DFT results

Within HSEsol, a Pb substitutional on Ta in M-type gadolinium orthotantalate (1 of 4 replaced) is found to have a calculated widest gap near the Fermi level of 3.569 eV, a calculated gap between filled and empty levels of 0.162 eV, a net spin moment of the cell of 27 μB and a largest spin moment on one atom of 6.939 μB.
A Pb substitutional on Sn in wurtzite-stannite Ag2HgSnSe4 (1 of 4 replaced) was studied in HISS+SOC, where its calculated widest gap near the Fermi level equals 0.661 eV and its calculated gap between filled and empty levels equals 0.661 eV.
A Pb substitutional on Ga in Sr2ScGaO5 (Cm) (1 of 4 replaced) was studied in PBEsol0, where its calculated widest gap near the Fermi level equals 2.096 eV, its calculated gap between filled and empty levels equals 1.980 eV, its net spin moment of the cell equals 1 μB and its largest spin moment on one atom equals 0.189 μB.
An O substitutional on N in Rb2TeN2 (C2/c) (1 of 12 replaced) was studied in HSE06, where its calculated widest gap near the Fermi level equals 2.053 eV, its calculated gap between filled and empty levels equals 2.053 eV, its net spin moment of the cell equals 1 μB and its largest spin moment on one atom equals 0.334 μB.
Sn substituting for Bi (site 2 of 2) in BaBiO3 (R3) (1 in 8) was studied in HSE06, where its calculated widest gap near the Fermi level equals 1.303 eV, its calculated gap between filled and empty levels equals 1.162 eV, its net spin moment of the cell equals 1 μB and its largest spin moment on one atom equals 0.152 μB.
An Ir substitutional on Si in beta-NaFeO2-type magnesium silicon nitride (1 of 8 replaced) was studied in GW (G0W0 from r2SCAN), where its calculated widest gap near the Fermi level equals 1.706 eV and its calculated gap between filled and empty levels equals 1.706 eV. Experimentally, undoped MgSiN2 (wurtzite-type superstructure, orthorhombic, Pna21) has a band gap of 5.6 eV (powder, X-ray absorption and emission spectroscopy).
Within HSE06+D3(BJ), a Cd substitutional on Se (site 2 of 2) in epsilon-gallium monoselenide (1 of 16 replaced) is found to have a calculated widest gap near the Fermi level of 0.365 eV and a calculated gap between filled and empty levels of 0.000 eV. Experiment gives undoped GaSe (epsilon (2H) layered polytype, P-6m2) a band gap of 1.95 eV (optical absorption).
Within HSE06, a Hg substitutional on Cd in ordered Cd0.25Zn0.75Se0.5Te0.5 (P3m1) (1 of 4 replaced) is found to have a calculated widest gap near the Fermi level of 0.755 eV and a calculated gap between filled and empty levels of 0.755 eV.
Within evGW0@r2SCAN, a Ge substitutional on Si in bismuth metasilicate (Cmc21) (1 of 4 replaced) is found to have a calculated widest gap near the Fermi level of 4.135 eV and a calculated gap between filled and empty levels of 4.135 eV.
Within HSE06, a neutral Sr-on-La antisite defect in SrLa2RuO6 (R-3) (supercell of 30 atoms) is found to have a calculated widest gap near the Fermi level of 1.552 eV, a calculated gap between filled and empty levels of 1.552 eV, a net spin moment of the cell of 7 μB and a largest spin moment on one atom of 1.843 μB.
Within HSE06, cubic perovskite strontium metagermanate is found to have a calculated widest gap near the Fermi level of 2.080 eV and a calculated gap between filled and empty levels of 2.080 eV. Experiment gives it a band gap of 2.7 eV (cubic perovskite).
Ga2Al2BN5 (Imm2) was studied in rev-vdW-DF2, where its calculated widest gap near the Fermi level equals 3.098 eV and its calculated gap between filled and empty levels equals 3.098 eV.
Within vdW-DF2, KScS2 (R-3m) is found to have a calculated widest gap near the Fermi level of 1.796 eV and a calculated gap between filled and empty levels of 1.796 eV.
Within HSE06, a neutral Th vacancy in half-Heusler ThRhSb (supercell of 24 atoms) is found to have a calculated widest gap near the Fermi level of 0.796 eV and a calculated gap between filled and empty levels of 0.000 eV.
A neutral Al-on-As antisite defect (site 4 of 4) in ordered Ga0.6Al0.4P0.2As0.8 (P1) (supercell of 30 atoms) was studied in HSE06, where its calculated widest gap near the Fermi level equals 1.086 eV and its calculated gap between filled and empty levels equals 0.000 eV.
Within r2SCAN+D3(BJ), a Pd substitutional on Cu in Ba3Sc2Cu2O5S2 (I4/mmm) (1 of 4 replaced) (remark: doubtful: the moment doesn't fit the electron count, so bands are partly filled on this k-mesh) is found to have a calculated widest gap near the Fermi level of 2.033 eV and a calculated gap between filled and empty levels of 0.000 eV. Measurements on undoped Ba3Sc2Cu2O5S2 (I4/mmm) find a band gap of 3.24 eV (powder, diffuse reflectance).